r²SCAN+rVV10 gives Sm3WO6Cl3 (P63/m) a V/N of 15 Å^3/atom. r2SCAN gives Cu2ZnGeTeS3 (P1) a V/N of 20 Å^3/atom. r²SCAN+rVV10 gives 1T-germanium disulphide a V/N of 20 Å^3/atom. As measured, GeS2 (I-42d) has a volume of 22.88 Å³/atom (diffraction). r²SCAN+rVV10 gives L12 Ni3Ge a V/N of 11 Å^3/atom.